(201) Li2Cd2O3 surface in C2/m
functional: r2SCAN
VBM depth below vacuum: 4.23 eV

(110) Na3TeF surface in Pm-3m
functional: r2SCAN
VBM depth below vacuum: 3.22 eV

(111) CaZrTi2O7 surface in P-1
functional: r2SCAN+rVV10
VBM depth below vacuum: 7.00 eV

(110) GaTiTaO6 surface in P4_2nm
functional: r2SCAN
VBM depth below vacuum: 7.94 eV

(001) Ag2HgSiSe4 surface in I-42m
functional: r2SCAN
VBM depth below vacuum: 5.10 eV

cubic LaAlO3 in Pm-3m, (211) surface
functional: r2SCAN
VBM depth below vacuum: 6.50 eV

(100) ordered ZnTe0.8S0.2 surface in Imm2
functional: r2SCAN+rVV10
VBM depth below vacuum: 5.56 eV

(111) Ag2CrF8 surface in P-1
functional: r2SCAN
VBM depth below vacuum: 7.99 eV

(100) orthorhombic Sb2Se3 surface
functional: r2SCAN+rVV10
VBM depth below vacuum: 5.32 eV
measured: ionisation energy 5.13 eV (orthorhombic, Pbnm setting, (100) face, XPS valence band edge and secondary electron cut-off)

(130) RbCuBr2 surface in Cmcm
functional: r2SCAN+rVV10
VBM depth below vacuum: 4.08 eV

(110) Tl2CdSnS4 surface in I-42m
functional: r2SCAN+rVV10
VBM depth below vacuum: 4.84 eV

(100) defect chalcopyrite HgAl2S4 surface
functional: r2SCAN
VBM depth below vacuum: 6.68 eV

Ba2CaCu2HgO6 in P4/mmm, (101) surface
functional: r2SCAN
VBM depth below vacuum: 3.68 eV

(110) SnSe surface in I4mm
functional: r2SCAN+rVV10
VBM depth below vacuum: 4.18 eV
measured: SnSe (orthorhombic (GeS-type, Pnma)): ionisation energy 4.92 eV ((100) face, XPS secondary cut-off)

(110) SnH6S2Cl6 surface in P2_13
functional: r2SCAN+rVV10
VBM depth below vacuum: 7.74 eV

(011) NaMgBO3 surface in C2/c
functional: r2SCAN+rVV10
VBM depth below vacuum: 4.76 eV

(11-20) CdGa4Sb4S surface in R3m
functional: r2SCAN+rVV10
VBM depth below vacuum: 4.95 eV

(021) CaTi2O5 surface in Cmcm
functional: r2SCAN
VBM depth below vacuum: 5.93 eV

(100) ThTiO4 surface in I4_1/amd
functional: r2SCAN
VBM depth below vacuum: 7.05 eV

Sr2BiTaO6 in C2/m, (111) surface
functional: r2SCAN
VBM depth below vacuum: 5.77 eV

(20-1) La2SnO5 surface in C2/c
functional: r2SCAN+rVV10
VBM depth below vacuum: 5.92 eV

(102) BaLa2ZnO5 surface in I4/mcm
functional: r2SCAN
VBM depth below vacuum: 4.06 eV

(102) CdBeTe2 surface in I-42d
functional: r2SCAN
VBM depth below vacuum: 5.55 eV

SrHgBr4 in I41/a, (110) surface
functional: r2SCAN
VBM depth below vacuum: 6.78 eV